Calculations on the (110) surface of L10 NiFe [P4/mmm] (7.0 Å film) with PBE yield a work function of 4.37 eV. With optB88-vdW, we obtain for the (110) surface of AgCuIn4 [Cmme, #67] (film 9.4 angstroms in thickness) a work function of 4.21 eV. Calculations on the (11-20) surface of PbSnBi2 [P3m1, #156] (film 5.1 angstroms in thickness) with PBE yield a work function of 4.02 eV. Calculations on the (001) surface of TaW6 [C2/m, #12] (film 7.0 angstroms in thickness) with LDA yield a work function of 4.33 eV. Calculations on the (100) surface of VGeO4 [Cmmm, #65] (film 12.7 angstroms in thickness) with PBEsol yield a work function of 6.25 eV. Calculations on a (001) slab of Si (approximately 10 Å thick, with Pb on the outermost Si sites) with optB88-vdW yield a work function of 3.97 eV. Calculations on the (001) surface of RuCoAl [Cmcm, #63] (film 6.4 angstroms in thickness) with PBEsol yield a work function of 4.83 eV. With rev-vdW-DF2, we obtain for a 2D sheet of VSe2 [P-3m1, #164] (1-layer slab) a work function of 5.27 eV. In experiments on VSe2 (P-3m1), the work function is 5 eV (film, 1 layer, 300 K, synchrotron photoemission). With LDA, we obtain for the (10-10) surface of TiO [P-62m, #189] (film 11.6 angstroms in thickness) a work function of 3.59 eV. Measurements on TiO (phase not stated) find a work function of 4.7 eV (photoemission spectroscopy). With LDA, we obtain for the (010) surface of ordered Hf0.5Ti0.5N [C2/m, #12] (film 4.6 angstroms in thickness) a work function of 3.75 eV. Calculations on a sheet of 4Hb-TaSe2 [P63/mmc] (1 layer) with LDA yield a work function of 4.94 eV. Calculations on the (100) surface of Y3Au2 [P4/mbm, #127] (film 4.0 angstroms in thickness) with r2SCAN yield a work function of 3.20 eV. Calculations on the (010) surface of WMoO5 [Amm2] (5.6 Å film) with vdW-DF2 yield a work function of 3.82 eV. Calculations on the (100) surface of C54 TiGe2 (film 6.3 angstroms in thickness) with RPBE yield a work function of 3.90 eV. Calculations on the (010) surface of Ni2GeSi [P21/m] (5.1 Å film) with optB86b-vdW yield a work function of 4.69 eV. Calculations on the (110) surface of fluorite-type NiSi2 (film 5.8 angstroms in thickness) with PBE yield a work function of 4.97 eV. Measurements on NiSi2 (Fm-3m) find a work function of 5.03 eV. Calculations on the (100) surface of LaNi2Ge2 [I4/mmm, #139] (film 4.2 angstroms in thickness) with LDA yield a work function of 4.17 eV. With PBE, we obtain for the (010) surface of Co2PAs [Pmn21] (5.2 Å film) a work function of 4.57 eV. Calculations on the (111) surface of TaAg3 [Pm-3m, #221] (film 9.6 angstroms in thickness) with PBE yield a work function of 4.36 eV. Calculations on a (0001) slab of Mn3Sn (approximately 8 Å thick, with Ti on the outermost Mn sites) with r2SCAN (remark: doubtful) yield a work function of 4.45 eV. Calculations on the (100) surface of TaMnSi4 [C2/m, #12] (film 15.6 angstroms in thickness) with PBE yield a work function of 4.61 eV. Calculations on the (001) surface of fcc Cu (film 3.6 angstroms in thickness) with r²SCAN+rVV10 yield a work function of 4.82 eV. Experimentally, the (001) surface of Cu (Fm-3m) has a work function of 4.59 eV (fcc, single crystal, (001) face). Calculations on the (100) surface of Na3WMo2O6 [C2/m, #12] (film 10.1 angstroms in thickness) with r²SCAN+D3(BJ)-ATM yield a work function of 3.15 eV. Calculations on the (010) surface of RuNiSi2 [Pmn21, #31] (film 16.4 angstroms in thickness) with r2SCAN yield a work function of 4.59 eV. Calculations on the (001) surface of B27-TiB (film 6.8 angstroms in thickness) with PBE yield a work function of 3.63 eV. With PBE, we obtain for the (010) surface of CoAs [Pnma] (3.5 Å film) a work function of 4.91 eV. With optB86b-vdW, we obtain for the Te_S defect in a sheet of TiSSe (1/12 substitution) a work function of 5.52 eV. Calculations on the In_Ge defect (next to 2 S and 4 Se) in a sheet of GeSSe (1/16 substitution) with PBE yield a work function of 5.81 eV. With PBE, we obtain for the (010) surface of PtZnGa8 [C222, #21] (film 11.5 angstroms in thickness) a work function of 4.01 eV. Calculations on the (11-20) surface of TaWC [P3m1, #156] (film 6.1 angstroms in thickness) with PBE yield a work function of 3.61 eV. With PBE, we obtain for the (100) surface of orthorhombic TiNiSi (film 6.2 angstroms in thickness) a work function of 4.59 eV. Calculations on the (0001) surface of HfNi3 [P63/mmc, #194] (film 10.7 angstroms in thickness) with r2SCAN yield a work function of 4.77 eV.